First-principles data

In experiments on ZnS (cubic, F-43m), the band gap is 3.8 eV (single crystal). According to HSE06, ZnS (Pmmn) has a theoretical smallest direct gap of 3.317 eV. At the PET-MAD-S 1.6 (machine-learned potential) level, Ra2PdO3 (Immm) shows a volume of 18.6 Å³ per atom. At the r²SCAN+rVV10+SOC level, WSrBa<sub>2</sub>O<sub>6</sub> (Fm-3m) shows a theoretical band gap of 3.25 eV. Experiment gives unstrained SiC (P63mc) a volume of 10.34 Å³/atom (diffraction). At the mBEEF level, wurtzite silicon carbide (-3% uniaxial strain along [0001]) shows a volume of 10.0 Å³ per atom. According to MS0, Ge5C3 (R3m) has a density of states within about 0.2 eV of the Fermi level of 0.136 states/eV per atom. At the r²SCAN level, Ga<sub>3</sub>NAs<sub>2</sub> (P3m1) (-1.2% biaxial strain in the (10-10) plane) shows a lattice constant c of 9.117 Å, a density of 5.551 g/cm³, a mean distance to the nearest neighbour of 2.188 Å, a shortest distance from Ga to its first shell of neighbours of 1.936 Å, a longest distance from Ga to its first shell of neighbours of 2.419 Å and a strain normal to the (10-10) plane of 1.359 %. At the HSE06 level, yttrium sesquiselenide (Y<sub>2</sub>Se<sub>3</sub>) (C2/m) shows a theoretical smallest direct gap of 2.555 eV. According to LDA, Al<sub>2</sub>Co<sub>5</sub> (R-3m) has a density of states within about 0.2 eV of the Fermi level of 1.387 states/eV per atom, a spin polarisation near the Fermi level of -71.33 % and a largest spin moment on one atom of 1.535 μB. According to mBEEF, HfPt2Ga (P63/mmc) has a volume of 16.4 Å³ per atom. At the r²SCAN level, MoHfS<sub>3</sub>Te (P3m1) (at 3 GPa) shows a density of states within about 0.2 eV of the Fermi level of 0.571 states/eV per atom. According to PBE0, CaBaLi<sub>2</sub>P<sub>2</sub> (P-3m1) has a theoretical smallest direct gap of 2.422 eV. At the r²SCAN+D3(BJ) level, Ti<sub>3</sub>Se<sub>2</sub>S<sub>4</sub> (C2/m) shows a lattice constant a of 5.970 Å, a lattice constant b of 10.34 Å, a lattice constant c of 5.854 Å, a density of 3.951 g/cm³, a mean distance to the nearest neighbour of 2.436 Å and a β of the conventional cell of 90.69 °.